At the r2SCAN+SOC level, a neutral Zn monovacancy (V_Zn) (site 1 of 3) in Zr₄NbZn₅ (space group P4/mmm) (40-atom cell) shows a D(E) averaged from about 0.4 eV below to about 0.4 eV above E_F of 0.645 states/eV per atom.

At the r²SCAN level, a Ge dopant on an Al site (Ge_Al) in BaZn₃Al₄ (space group P4/mmm) (1 in 16) shows a D(E) averaged from about 0.4 eV below to about 0.4 eV above E_F of 0.312 states/eV per atom.

According to r²SCAN, neutral Y on the Al site (Y_Al) in MgYScAl (space group F4̄3m) (32-atom cell) has a D(E) averaged from about 0.4 eV below to about 0.4 eV above E_F of 0.746 states/eV per atom.

According to PBEsol, a neutral interstitial H atom (Hᵢ) in ScCoZn (space group P31m) (27-atom cell) has a D(E) averaged from about 0.4 eV below to about 0.4 eV above E_F of 0.740 states/eV per atom.

According to r2SCAN+SOC, Al4Nb3C6 (space group R-3m) has a D(E) averaged from about 0.4 eV below to about 0.4 eV above E_F of 0.229 states/eV per atom.

At the PBEsol level, L10 CoPt (space group P4/mmm) shows a D(E) averaged from about 0.4 eV below to about 0.4 eV above E_F of 1.170 states/eV per atom, a near-E_F spin polarization of -53.51 % and a largest local spin magnetic moment μ_spin of 1.845 Bohr magnetons. In experiments on it, the ordered moment is 1.7 μB (for Co, on a powder).

At the LDA level, Cu2Sb-type MnAlGe (space group P4/nmm) shows a D(E) averaged from about 0.4 eV below to about 0.4 eV above E_F of 0.626 states/eV per atom, a near-E_F spin polarization of -32.29 % and a largest local spin magnetic moment μ_spin of 1.958 Bohr magnetons. As measured, it has an ordered moment of 1.7 μB (Cu2Sb type, for Mn, M(I) site).

At the HSE06 level, a neutral interstitial C atom (Cᵢ) in Ir₃Pt (space group I4/mmm) (32-atom cell) shows a D(E) averaged from about 0.4 eV below to about 0.4 eV above E_F of 0.793 states/eV per atom.

According to MS0, Zr₂TiN₃ (space group P6̄2c) has a D(E) averaged from about 0.4 eV below to about 0.4 eV above E_F of 0.549 states/eV per atom and a mixing energy relative to TiN and ZrN in the P6̄2m structure of 47.41 meV/atom.

According to rev-vdW-DF2, TaSe₃ (space group P2₁/m) has a D(E) averaged from about 0.4 eV below to about 0.4 eV above E_F of 0.189 states/eV per atom.

According to HSE06, a neutral Mo monovacancy (V_Mo) in TaMo₂CN₂ (space group P6̄m2) (24-atom cell) has a D(E) averaged from about 0.4 eV below to about 0.4 eV above E_F of 0.183 states/eV per atom.

At the BEEF-vdW level, a W dopant on a Nb site (W_Nb) in NbO (space group Pm3̄m) (8.33% W) shows a D(E) averaged from about 0.4 eV below to about 0.4 eV above E_F of 0.459 states/eV per atom.

According to r²SCAN, an Al dopant on a Si site (Al_Si) (site 5 of 5) in TiW₄Si₁₀ (space group I4/mmm) (5% Al) has a D(E) averaged from about 0.4 eV below to about 0.4 eV above E_F of 0.213 states/eV per atom.

According to HSE06, the neutral Na self-interstitial (Naᵢ) in NaBa₃Ru₂O₉ (space group P3̄m1) (30-atom cell) has a D(E) averaged from about 0.4 eV below to about 0.4 eV above E_F of 0.294 states/eV per atom.

According to PBEsol, Zr₄Ta₂C₅ (space group C2/m) has a D(E) averaged from about 0.4 eV below to about 0.4 eV above E_F of 0.291 states/eV per atom.

According to r²SCAN, a neutral Hf monovacancy (V_Hf) in Al₄HfZr₂C₆ (space group R3m) (52-atom cell) has a D(E) averaged from about 0.4 eV below to about 0.4 eV above E_F of 0.262 states/eV per atom.